First-principles data

We ran PBEsol on Sc substituting for Zr (site 2 of 2) in Zr4Ti2NbN7 in R-3m (8.33% Sc) and found that its mean density of states in a window of roughly ±0.4 eV centred on E_F is 0.361 states/eV per atom.
We ran LDA on a 2D slab of Sb6Se4Te5 in C2/m (2L) and found that its computed bandgap is 0.16 eV.
When the NbVO4(010) surface in Pbcn (thickness t = 5.7 Å) is calculated with r²SCAN, the average distance from each atom to its closest neighbor is 1.859 Å, the film thickness measured between the outermost atomic centers is 4.522 Å and the closest atom–atom distance is 1.859 Å.
When In2AgAu6 in P4_2/mnm is calculated with r²SCAN, the lowest q = 0 optical phonon frequency ν_opt (minus sign if imaginary) is 32.99 1/cm.
When a substitutional In impurity at the Zn site (In_Zn) (8-fold site) in SnZn3Ca4 in R-3m (1 in every 12 substituted) is calculated with r²SCAN, the mean density of states in a window of roughly ±0.4 eV centred on E_F is 0.522 states/eV per atom.
When a (100) film of SrPd2Si2 (about 8 Å thick, with Cu for the outermost Pd) is calculated with vdW-DF-cx, the mean density of states in a window of roughly ±0.2 eV centred on E_F is 0.591 states/eV per atom.
We ran LDA on the γ-iron disilicide(110) surface (thickness t = 7.6 Å) and found that its electron work function is 4.86 eV. Experiment gives FeSi2 (Cmce) a work function of 4.7 eV (film, ultraviolet photoelectron spectroscopy).
When a neutral Al vacancy (V_Al) (site 1 of 2) in Al3ScN4 in Amm2 (64-atom host supercell) is calculated with PBEsol+SOC, the total spin moment per cell is 3 μ_B, the max. atomic spin moment m_s is 0.489 μ_B and the largest absolute orbital contribution to an atom's magnetic moment is 0.001 μ_B.
We ran r2SCAN+D3(BJ) on Cd4Rh7PdBa4 in Cm (remark: doubtful: it includes the strain energy of another functional's geometry) and found that its formation energy per atom is -0.18 eV atom⁻¹.
When Sn substituting for P (next to 3 Al and 1 Ga) in Ga2AlPSb2 in P1 (1 in 6) is calculated with OFR2 (remark: doubtful: it includes the strain energy of another functional's geometry), the substitution energy E_sub is 1.44 eV.
We ran r²SCAN on La6NO5 in C2/m and found that its a is 6.329 Å, its unit-cell edge length b is 10.97 Å and its c-axis length is 6.343 Å.
When VHf6Sb2 in P31m is calculated with r²SCAN, the mean density of states in a window of roughly ±0.4 eV centred on E_F is 0.729 states/eV per atom.
We ran mTASK on a neutral Pt vacancy in PtPd3In4 in R3 (32-atom cell) (remark: doubtful) and found that its mean density of states in a window of roughly ±0.4 eV centred on E_F is 0.263 states/eV per atom.
When neutral antisite Si on the Mo sublattice (Si_Mo) in MoW2SiC4 in P3m1 (32 atoms per supercell, pure elements as reference) is calculated with r²SCAN, the E_form is -0.27 eV.
When ZnMgBa2Ge2 in C2/m is calculated with HSE06 (remark: doubtful: it includes the strain energy of another functional's geometry), the formation energy referenced to the P63/mmc phases of BaZnGe and BaMgGe is 11.09 meV per atom.
We ran PBEsol on a neutral Sr vacancy (V_Sr) (4-fold site) in Pb3Sr5F in Fmmm (36 atoms per supercell, pure elements as reference) and found that its E_form is 2.27 eV.
We ran r²SCAN on the La6PS5(010) surface in C2/m (thickness t = 6.2 Å) (remark: doubtful) and found that its mean density of states in a window of roughly ±0.2 eV centred on E_F is 0.400 states/eV per atom.
When Si substituting for Ge in MnFeGe in Pnma (12.5% Si) is calculated with r²SCAN, the mean density of states in a window of roughly ±0.4 eV centred on E_F is 0.356 states/eV per atom, the degree of spin polarisation around E_F is -29.61 %, the total spin moment per cell is 41.34 μ_B and the max. atomic spin moment m_s is 3.275 μ_B.
We ran HSE06 on the GaZr2Y(110) surface in Cmcm (thickness t = 4.2 Å) (remark: doubtful) and found that its mean density of states in a window of roughly ±0.2 eV centred on E_F is 0.977 states/eV per atom.
When Sn2SiN4 in Imma is calculated with SOGGA, the average volume per atom is 11.4 Å³ per atom.
When a neutral Au self-interstitial (Au_i) in Zn4Ag4Au5 in P-1 (26-atom host supercell) is calculated with PBEsol (remark: doubtful: the cell, or its vacuum, may be too small for this result), the mean density of states in a window of roughly ±0.4 eV centred on E_F is 0.251 states/eV per atom.
When CaGeO3 (calcium metagermanate) in C2/c is calculated with rigid-ion Morse (force field), the average volume per atom is 13.6 Å³ per atom. Experiment gives CaGeO3 (Pnma) a volume of 10.32 Å³/atom (diffraction).
We ran PBEsol on neutral antisite Ga on the Se sublattice (Ga_Se) (site 3 of 4) in a sheet of GaIn7Se8 (32 atoms per supercell, pure elements as reference) and found that its E_form is 3.04 eV.
When the (110) surface of SrAuBiSe3 in P21/m (10.8 Å film) is calculated with r²SCAN, the ionization potential is 4.91 eV.
When a neutral Cu vacancy (V_Cu) (next to 12 Cu) in Cu5Ru in C2/m (30-atom host supercell) is calculated with r²SCAN, the average outward displacement of the defect's nearest neighbors is -0.017 Å and the largest atomic shift in the host crystal is 0.051 Å.
We ran mBEEF on the ZrCu2Na2S4(001) surface in C2/m (thickness t = 13.0 Å) and found that its conduction band minimum below the vacuum level is 2.57 eV.
When neutral antisite Te on the Sc sublattice (Te_Sc) (next to 1 As, 2 Ge and 3 Te) in Sc6GeAs2Te3 in P-1 (36-atom host supercell) is calculated with r2SCAN+SOC, the mean density of states in a window of roughly ±0.4 eV centred on E_F is 0.371 states/eV per atom.
We ran r²SCAN on a neutral K self-interstitial (K_i) in K2Rb2OBr2 in I4/mmm (35-atom host supercell) and found that its computed largest gap near E_F is 1.197 eV and its computed energy gap between occupied and unoccupied states is 0.000 eV.
We ran r2SCAN+D3(BJ)-ATM on the (010) surface of Ga4BNP4 in Cm (7.2 Å film) and found that its ionization potential is 5.36 eV.
When the (010) surface of BaMg5Pt2 in Immm (12.2 Å film) is calculated with PBEsol, the mean density of states in a window of roughly ±0.2 eV centred on E_F is 0.555 states/eV per atom.
We ran LDA on the MgSe2(010) surface in C2/m (thickness t = 8.9 Å) and found that its surface formation energy is 0.61 J/m².
When the (100) surface of Sn2Te5 in C2/m (17.5 Å film) is calculated with r²SCAN, the surface formation energy is 0.08 J/m².